At the r2SCAN level, the Ba6Ir5Te16 (001) surface in C2/m, no. 12 shows a surface energy σ of 0.14 J m⁻². According to HSE06, K14Zn3As6O in R-3, no. 148 has a theoretical E_g (direct) of 1.31 eV. According to r²SCAN+rVV10, Hf2(CN2)N2 in P-3m1, no. 164 has an atomic volume of 12.2 Å^3/atom. At the r2SCAN level, NiPt2P6 in Pnnm, no. 58 shows a formation energy from the elements of -0.63 eV/atom. At the r²SCAN+U+rVV10 level, Mg2In2Se5 in R3m, no. 160 shows a formation energy from the elements of -1.00 eV/atom. According to the study of doping limits (r²SCAN+rVV10, against HSE06's band edges), Li2MgGeSe4 in Pmn2_1, no. 31 has a p-type pinning level E_pin − E_VBM of 0.79 eV, an n-type doping limit (E_CBM − E_F) of 1.21 eV and a min(n-type doping limit below CBM, p-type doping limit above VBM) of 0.79 eV. At the HSE06 level, Ba2PbB6O12 in R-3 shows a theoretical E_gap of 5.36 eV. At the r²SCAN+rVV10 level, Mg2CdZn2Te5 in I-4m2, no. 119 shows a compression modulus of 44 GPa. At the r2SCAN level, GaVO4 in I-4, no. 82 shows an atomic volume of 19.4 Å^3/atom. According to r2SCAN, Co2RhPt in P4/mmm, no. 123 has a net magnetic moment μ of 1.36 μB/atom. At the r²SCAN+rVV10 level, CsCu4As2 in R-3m, no. 166 shows a formation energy from the elements of -0.21 eV/atom. At the r2SCAN level, LaMoN3 in Pna21 shows a compression modulus of 153 GPa. According to r²SCAN+U+rVV10, CuSO4 in Pnma has a mass per unit volume of 3.98 g cm⁻³ and an E_hull (compound itself excluded from the hull) of -76 meV/atom. Experimentally, it has a density of 3.89 g/cm³ (chalcocyanite, calculated from the cell, X-ray cell). At the HSE06 level, ilmenite-type CaSnO3 shows a theoretical E_gap of 4.85 eV. In the lab, CaSnO3 (R-3) shows a band gap of 4.4 eV (powder, optical absorption). According to HSE06, OsTe2 in Pa-3, no. 205 has a theoretical E_g (direct) of 0.53 eV and a theoretical band gap with SOC of 0.30 eV. According to r2SCAN, SiTe4O4F20 in I-4, no. 82 has a r2SCAN-calculated ε_inf of 1.97.